{"formula": "tetragonal HfSnO4", "sg": "P4/mmm", "case": "fixed HfTiO4 cell", "xc": "r²SCAN", "mean electron mass [m_e]": 0.46}
{"formula": "orthorhombic PdAu2", "sg": "Cmcm", "xc": "PET-OMat-S (machine-learned potential)", "volume [Å³/atom]": 17.0}
{"formula": "orthorhombic NaBiZr2O6", "sg": "Amm2", "xc": "MACE-MPA-0 (machine-learned potential)", "volume [Å³/atom]": 15.0}
{"formula": "CaSnSe2", "sg": "R-3m", "case": "+2.25% biaxial strain in the (11-20) plane", "xc": "GGA-PBE", "lattice constant c [Å]": 21.58, "density [g/cm³]": 4.620, "mean distance to the nearest neighbour [Å]": 3.019, "shortest distance from Ca to its first shell of neighbours [Å]": 3.002, "longest distance from Ca to its first shell of neighbours [Å]": 3.066, "strain normal to the (11-20) plane [%]": -1.599}
{"formula": "rhombohedral MgZnTe2", "sg": "R3m", "xc": "MACE-MPA-0 (machine-learned potential)", "volume [Å³/atom]": 32.2}
{"formula": "NbMo3As4", "sg": "Pm", "xc": "PW91", "density of states within about 0.2 eV of the Fermi level [states/eV per atom]": 0.575}
{"formula": "scheelite-type SrMoO4", "sg": "I41/a", "case": "uniaxial strain ε = +1% along [001]", "experiment": "unstrained SrMoO4 (scheelite type, I41/a): a = 5.38, c = 11.97 Å; unstrained SrMoO4 (tetragonal, I41/a): density = 4.701 g/cm³ (298 K)", "xc": "GGA-PBE", "lattice constant a [Å]": 5.456, "lattice constant c [Å]": 12.32, "density [g/cm³]": 4.486, "mean distance to the nearest neighbour [Å]": 1.928, "shortest distance from Mo to its first shell of neighbours [Å]": 1.786, "longest distance from Mo to its first shell of neighbours [Å]": 1.786}
{"formula": "w-BAs", "case": "under biaxial strain of +2% in the (0001) plane", "experiment": "unstrained BAs (zinc blende, F-43m): highest zone-centre phonon = 697.7 cm⁻¹ (single crystal, Raman spectroscopy)", "xc": "GGA-PBE", "remark": "without LO-TO splitting", "top optical phonon [cm-1]": 673}
{"formula": "HfFeB", "sg": "P-62m", "xc": "GGA-PBE", "remark": "doubtful: it includes the strain energy of another functional's geometry", "energy of formation [eV/atom]": -0.59}
{"formula": "tetragonal RbNaPb2I6", "sg": "P4/mmm", "xc": "SevenNet-l3i5 (machine-learned potential)", "volume [Å³/atom]": 51.2}
{"formula": "trigonal Ag2PbTiO4", "sg": "P-3m1", "case": "external pressure of 4 GPa", "xc": "HSE03", "largest spin moment on one atom [μB]": 0.598}
{"formula": "B2 TiPt", "xc": "r²SCAN", "density of states within about 0.2 eV of the Fermi level [states/eV per atom]": 1.327, "mean Fermi velocity [10⁵ m/s]": 4.049}